* Sc$_2$YAlO$_6$ (P$\bar{6}$m2, no. 187): r²SCAN0 calculated smallest direct gap 6.202 eV
* SrCaAsI (Pmm2), -0.5% biaxial strain in the (001) plane: DFT-PBEsol calculated smallest direct gap 1.009 eV
* Ta$_2$NbC$_3$ (P$\bar{3}$m1, no. 164): DFT-PBE formation energy from the elements -0.65 eV atom⁻¹
* BaPbHfZrO6 (Pmmm): GW (G₀W₀@PBE) calculated band gap E$_g$ 4.06 eV
* LuScAl$_4$O$_8$ (C2/m, no. 12): PET-OMat-S (machine-learned potential) volume per atom 11.2 Å3/atom
* YScInN$_3$ (P$\bar{3}$m1, no. 164), P-3m1 order with 33% unlike pairs: DFT-PBEsol hole conductivity effective mass (directional harmonic mean) 0.437 m_e, energy relative to the ordered P3m1 structure 0.134 meV atom⁻¹
* Ir$_2$CoAl$_3$ (C2/m, no. 12), +1.2% uniaxial strain along [010]: DFT (r2SCAN) largest local magnetic moment (spin contribution) 0.897 μ_B
* monoclinic hafnium(IV) oxide, +2.4% biaxial strain in the (001) plane: HSE06@PBE calculated smallest direct gap 5.896 eV [observed: unstrained HfO2 (monoclinic, P21/c): smallest direct gap 5.61 eV (powder, 300 K, diffuse reflectance)]
* DyY$_2$Mn$_9$Pt$_2$ (C2/m, no. 12): DFT-PBE volume per atom 16.1 Å3/atom
* NbTi$_3$O$_8$ (C222, no. 21), +1% biaxial strain in the (001) plane: DFT-PBE magnetic moment 0.04 μB/atom
* CdZnSnGeO$_6$ (R3, no. 146): DFT-PBE (remark: doubtful: it includes the strain energy of another functional's geometry) formation energy from the elements -1.41 eV atom⁻¹
* Pt2AgCu5 (Cmmm), +1.5% biaxial strain in the (010) plane, other dimensions held: DFT (LDA) (remark: doubtful) mean density of states in a window of roughly ±0.2 eV centred on E$_F$ 0.382 states/eV per atom